First-principles data

Task: estimate the r2SCAN result for Ba2GaSe3 [Cmce].
Answer: energy of formation -1.79 eV/atom

Q: What does r2SCAN give for Zr2PNO5F6 [I4_1md]?
A: The energy of formation is -2.86 eV/atom.

Q: What does r²SCAN+rVV10 give for Gd2PdAuSe5 [P-1]?
A: The energy of formation is -1.27 eV/atom.

Task: estimate the r²SCAN+rVV10 result for MnScCrTe4 [Imma].
Answer: energy of formation -0.81 eV/atom

Task: estimate the r2SCAN result for La3Hf4N3 [P1].
Answer: energy of formation -1.14 eV/atom

Q: What does r²SCAN+rVV10 give for PtHfTeSe6 [P-3m1]?
A: The energy of formation is -0.65 eV/atom.

Task: estimate the r²SCAN+rVV10 result for CuCF6 [P21].
Answer: energy of formation -1.94 eV/atom

Q: What does r2SCAN give for SrCrSnAs2 [P4/nmm]?
A: The energy of formation is -0.51 eV/atom.

Q: What does r²SCAN+rVV10 give for Hf6AlP2 [I4/mcm]?
A: The energy of formation is -0.89 eV/atom.

Q: What does r²SCAN+rVV10 give for RhGa3P2 [Cm]?
A: The energy of formation is -0.54 eV/atom.

Q: What does r²SCAN+U give for Mg4NiMn3O8 [C2/m]?
A: The energy of formation is -2.40 eV/atom.

Q: What does r²SCAN+rVV10 give for B3 CaSe (treated as non-magnetic)?
A: The energy of formation is -1.99 eV/atom.
As measured, CaSe (Fm-3m) has a formation enthalpy of -88 kcal/mol (298 K).

Q: What does r²SCAN+rVV10 give for YNi4PSe4 [R3]?
A: The energy of formation is -0.80 eV/atom.

Q: What does r²SCAN+rVV10 give for PtSn2 [Pa-3] (treated as non-magnetic)?
A: The energy of formation is -0.36 eV/atom.

Q: What does PBEsol give for La12Co6Sn [Im-3]?
A: The energy of formation is -0.18 eV/atom.

Task: estimate the r2SCAN result for AgCd2(PO4)2 [I4cm].
Answer: energy of formation -1.76 eV/atom

Task: estimate the r2SCAN result for MnFe5B3 [Cmcm].
Answer: energy of formation -0.23 eV/atom

Task: estimate the r²SCAN+U result for MgVO2 [Pmmn].
Answer: energy of formation -2.59 eV/atom

Q: What does r2SCAN give for Nb5Si2 [C2/m]?
A: The energy of formation is -0.51 eV/atom.

Q: What does r²SCAN+U give for Li10MnO6 [Pc]?
A: The energy of formation is -1.98 eV/atom.

Task: estimate the r²SCAN+rVV10 result for CaMoO3 [Pbcm].
Answer: energy of formation -2.65 eV/atom
As measured, CaMoO3 (Pnma) has a formation enthalpy of -296 kcal/mol (298 K).

Q: What does r²SCAN+rVV10 give for Sn3NbTe5 [Amm2]?
A: The energy of formation is -0.35 eV/atom.

Task: estimate the r2SCAN result for NaSrNbVO6 [I4122].
Answer: energy of formation -2.85 eV/atom

Task: estimate the r2SCAN result for YMn3GaGe [P-6m2].
Answer: energy of formation -0.35 eV/atom

Task: estimate the r2SCAN result for Al2RhO5 [C2/c].
Answer: energy of formation -2.41 eV/atom

Task: estimate the HSE06 result for Bi2WO6 [Aea2].
Answer: energy of formation -1.65 eV/atom
In experiments on Bi2WO6 (Pca21), the formation enthalpy is -1441 kJ/mol (oxide-melt solution calorimetry).

Task: estimate the r2SCAN result for Ti2FeCoSi [C2/m].
Answer: energy of formation -0.50 eV/atom

Q: What does r2SCAN give for YPdPt4Al2 [I4/mmm]?
A: The energy of formation is -1.14 eV/atom.

Task: estimate the r²SCAN+U result for Mo2O5 [Pc].
Answer: energy of formation -1.95 eV/atom

Q: What does r²SCAN+rVV10 give for RhSb [P63/mmc] (no spin)?
A: The energy of formation is -0.52 eV/atom.

Q: What does r2SCAN give for Ti4Mn6GeSi [P-3m1]?
A: The energy of formation is -0.34 eV/atom.

Q: What does r²SCAN+rVV10 give for Mo3N4 [C2/m]?
A: The energy of formation is -0.62 eV/atom.